Simulation summary

PBEsol+SOC run on CoAg2Cu3 [P-3m1] finished: electronic density of states near the Fermi level (within about 0.2 eV) = 0.562 states/eV per atom, largest local magnetic moment (spin contribution) = 1.652 μ_B, largest orbital moment magnitude on any atom = 0.109 μ_B
optB86b-vdW run on WAl, (001) surface slab, about 12 Å thick ({100} on the underlying cubic axes), with Pt for the outermost Al finished: electronic density of states near the Fermi level (within about 0.2 eV) = 0.687 states/eV per atom
r²SCAN run on ZrCr2Al4 [I4/mmm], (101) surface, 7.9 Å film finished: electronic density of states near the Fermi level (within about 0.2 eV) = 0.544 states/eV per atom
GGA-PBEsol run on ScNi, (110) surface slab, about 9 Å thick finished: electronic density of states near the Fermi level (within about 0.2 eV) = 0.647 states/eV per atom
GGA-PBEsol run on V3W [Cmcm] finished: electronic density of states near the Fermi level (within about 0.2 eV) = 1.294 states/eV per atom
MGGAC run on EuHg3 [P63/mmc], (0001) surface, 5.0 Å film (remark: not the ground state) finished: electronic density of states near the Fermi level (within about 0.2 eV) = 0.824 states/eV per atom, largest local magnetic moment (spin contribution) = 6.654 μ_B
HSE run on CaRuNiGa2 [I-4m2], (100) surface, 8.3 Å film finished: electronic density of states near the Fermi level (within about 0.2 eV) = 0.283 states/eV per atom
GGA-PBEsol run on LaPdAuGe2, (100) surface slab, about 9 Å thick (on the ordered crystal's own axes) finished: electronic density of states near the Fermi level (within about 0.2 eV) = 0.648 states/eV per atom
r²SCAN+SOC run on BaZnAl3 [I-4m2], (100) surface, 6.7 Å film finished: electronic density of states near the Fermi level (within about 0.2 eV) = 0.621 states/eV per atom
r²SCAN run on Ba2LaAu [P4mm] finished: electronic density of states near the Fermi level (within about 0.2 eV) = 1.299 states/eV per atom, mean Fermi speed = 2.734 10⁵ m/s
HSE run on BaNiCu2 [R3m], (11-20) surface, 4.2 Å film finished: electronic density of states near the Fermi level (within about 0.2 eV) = 0.411 states/eV per atom
HSE06+D3(BJ) run on Zr2TaSe6 [C2/m] finished: electronic density of states near the Fermi level (within about 0.2 eV) = 0.260 states/eV per atom
EV93 run on NiCu4Al2 [R3m] finished: electronic density of states near the Fermi level (within about 0.2 eV) = 0.396 states/eV per atom
AM05 run on Sc2Pd2Ge [C2/c], (110) surface, 9.5 Å film finished: electronic density of states near the Fermi level (within about 0.2 eV) = 0.670 states/eV per atom
HSE run on AuIn4Sb [R-3m], (11-20) surface, 6.9 Å film finished: electronic density of states near the Fermi level (within about 0.2 eV) = 0.383 states/eV per atom
HSE run on Pd5Ge [C2/m], (110) surface, 8.9 Å film finished: electronic density of states near the Fermi level (within about 0.2 eV) = 0.351 states/eV per atom
GGA-PBEsol run on CaMgYZn, (110) surface slab, about 10 Å thick (remark: doubtful) finished: electronic density of states near the Fermi level (within about 0.2 eV) = 0.828 states/eV per atom
HSEsol run on Ni3B [Cmcm], (100) surface, 6.8 Å film finished: electronic density of states near the Fermi level (within about 0.2 eV) = 0.403 states/eV per atom
r²SCAN run on MgIrZn2 [I4/mmm], (100) surface, 7.6 Å film (remark: doubtful) finished: electronic density of states near the Fermi level (within about 0.2 eV) = 0.488 states/eV per atom
r²SCAN run on Sr [Im-3m], (111) surface, 8.1 Å film finished: electronic density of states near the Fermi level (within about 0.2 eV) = 1.567 states/eV per atom
HSE run on Au5AgZn4 [P4/mmm], (110) surface, 4.3 Å film finished: electronic density of states near the Fermi level (within about 0.2 eV) = 0.291 states/eV per atom
GGA-PBEsol run on B19 TiAu [Pmma] finished: electronic density of states near the Fermi level (within about 0.2 eV) = 0.970 states/eV per atom, mean Fermi speed = 3.201 10⁵ m/s, spin polarisation in the vicinity of the Fermi level = 8.37 %, largest local magnetic moment (spin contribution) = 0.431 μ_B; vs experiment: ordered moment = 0.15 μB (for Ti, at 2 K, by neutron diffraction, on a polycrystal)
DFT-LDA run on YPtSn [P-62m], (10-10) surface, 6.4 Å film (remark: doubtful) finished: electronic density of states near the Fermi level (within about 0.2 eV) = 0.719 states/eV per atom
v2-sregTM run on YScIrNi [F-43m], (110) surface, 9.2 Å film finished: electronic density of states near the Fermi level (within about 0.2 eV) = 0.608 states/eV per atom